{"formula": "InGaAl2Sb4 (010) surface", "sg": "Cm", "case": "6.6 Å thick", "xc": "DFT-r2SCAN", "remark": "doubtful: it includes the strain energy of another functional's geometry", "surface formation energy [J m-2]": 0.59}
{"formula": "Nb5Te4", "sg": "I4/m", "xc": "PW91", "remark": "doubtful: it includes the strain energy of another functional's geometry", "formation enthalpy [eV atom⁻¹]": -0.33}
{"formula": "ScInN2 (10-10) surface", "sg": "R-3m", "case": "3.8 Å thick", "xc": "DFT (LDA)", "remark": "doubtful: it includes the strain energy of another functional's geometry", "surface formation energy [J m-2]": 2.04}
{"formula": "SrBiS2F", "sg": "P4/nmm", "case": "freestanding sheet, 1 monolayer", "xc": "rev-vdW-DF2", "calculated minimum direct band gap [eV]": 0.880, "lab value": "SrBiS2F (P4/nmm): optical gap = 1.07 eV (at an unstated temperature, by optical absorption, on a powder)"}
{"formula": "NaMgBO3", "sg": "C2/c", "case": "Ge_{B}, Ge doping level: 16.7%", "xc": "DFT-r2SCAN", "net spin magnetic moment per cell [Bohr magnetons]": 1, "largest atomic spin magnetic moment [Bohr magnetons]": 0.330}
{"formula": "Sc6In2GaN9", "sg": "P-31m", "xc": "DFT-PBE", "lattice parameter a [Å]": 5.590, "c-axis lattice parameter [Å]": 7.775}
{"formula": "wurtzite AlN (11-20) surface", "case": "4.7 Å thick", "xc": "SCAN", "E_vac − E_CBM [eV]": 3.15, "lab value": "AlN (P63mc): electron affinity = 1.9 eV"}
{"formula": "wurtzite ZnTe", "sg": "P63mc", "xc": "DFT-PBE", "calculated band gap [eV]": 1.15, "lab value": "ZnTe (P63mc): band gap = 2.3 eV (nanostructure, micro-photoluminescence of single nanowires at room temperature)"}
{"formula": "Pb3SnI8", "sg": "P2/m", "xc": "PET-MAD-S 1.6+D3(BJ) (machine-learned potential)", "arithmetic mean of the Voigt and Reuss shear moduli [GPa]": 6.87, "modulus of elasticity (Hill average) [GPa]": 17.53, "Hill-averaged Poisson ratio": 0.275}
{"formula": "Co2PtNi", "sg": "Pmmm", "xc": "TPSS", "density of electronic states g(E) within roughly 0.4 eV on either side of the Fermi level [states/eV per atom]": 1.053, "spin polarization ratio near the Fermi energy [%]": -65.15, "largest atomic spin magnetic moment [Bohr magnetons]": 1.766}
{"formula": "Bi4S3Te3", "sg": "C2/m", "xc": "PBE+D3(BJ)", "formation enthalpy [eV atom⁻¹]": -0.30}
{"formula": "GaTaC2", "sg": "R3m", "xc": "DFT-PBE", "average volume per atom [Å³/atom]": 13.9}
{"formula": "Pb2SeS", "case": "freestanding sheet", "xc": "DFT-PBE", "remark": "doubtful: the cell and its end members may not have kept one structure", "ΔE_mix vs. isostructural 2D PbSe and 2D PbS [meV per atom]": 9.091}
{"formula": "WNb", "sg": "Cmmm", "xc": "DFT-PBE", "average volume per atom [Å³/atom]": 16.9}
{"formula": "CdSnSb2", "sg": "P3m1", "case": "(11-20) surface, 9.2 Å film", "xc": "DFT-PBEsol", "ionization energy [eV]": 4.62}
{"formula": "Re2N", "sg": "P63/mmc", "case": "neutral B_{i}, in the nitrogen-rich limit, using a cell of 24 atoms", "xc": "MACE-MPA-0 (machine-learned potential)", "formation energy E_f [eV]": 1.45}